First-principles data

Calculations on CuInTe2 in I-42d with HSE06 yield an average volume per atom of 31 Å³/atom. In experiments on CuInTe2 (I-42d), the volume is 29.33 Å³/atom (diffraction).
Calculations on Zr<sub>3</sub>BC<sub>3</sub> in P4/mmm with LDA yield a DOS within ~0.2 eV of E<sub>F</sub> of 0.237 states/eV per atom.
With PBEsol, we obtain for Cd6SeS3Te2 in C2 (remark: without LO-TO splitting) a highest-frequency Γ mode without LO–TO splitting of 266 cm-1.
Calculations on Fe2Co in I4/mmm (at 8 GPa) with MACE-MPA-0 (machine-learned potential) yield a lowest optical phonon frequency at Γ (imaginary shown as negative) of 211.8 cm-1.
With AM05, we obtain for Cd<sub>5</sub>S<sub>2</sub>Se<sub>2</sub>Te in R3m a formation enthalpy of -0.5 eV per atom.
With r2SCAN, we obtain for NaAlH<sub>4</sub> in Cmcm (remark: without LO-TO splitting) a highest-frequency Γ mode without LO–TO splitting of 1873 cm-1. As measured, NaAlH4 (I41/a) has a highest zone-centre phonon of 1762 cm⁻¹ (Raman).
With BEEF-vdW, we obtain for NaMnSe2 in I-4m2 a DOS within ~0.2 eV of E<sub>F</sub> of 0.391 states/eV per atom, an average Fermi velocity of 3.578 10⁵ m/s, a spin polarisation in the vicinity of the Fermi level of 100 % and a highest spin magnetic moment among all atomic sites of 3.848 μ_B.
With HSE06, we obtain for KCd<sub>2</sub>InSe<sub>4</sub> in I-42m ((001) biaxial strain, ε = +1%) (remark: doubtful: it relaxed to a cell whose proportions differ from the given one's by over 8%) a lowest optical phonon frequency at Γ (imaginary shown as negative) of 42.57 cm-1.
With BEEF-vdW, we obtain for Y2CBr2 in R-3m (+3.6% shear strain between [11-20] and [0001]) (remark: without LO-TO splitting) a highest-frequency Γ mode without LO–TO splitting of 492 cm-1.
Calculations on CsRbSiH<sub>6</sub> in F-43m with r2SCAN yield a relative permittivity ε<sub>r</sub> (electronic contribution, averaged over directions) of 2.862, a mean long-wavelength refractive index of 1.692 and a Δn (n<sub>e</sub> − n<sub>o</sub>) of 0.000.
Calculations on Cs<sub>2</sub>KZrOH<sub>5</sub> in I4mm with HSE06 yield a formation enthalpy of -0.7 eV per atom.
Calculations on Ti<sub>2</sub>CoH<sub>2</sub> in I4/mmm with PBEsol yield a formation enthalpy of -0.5 eV per atom.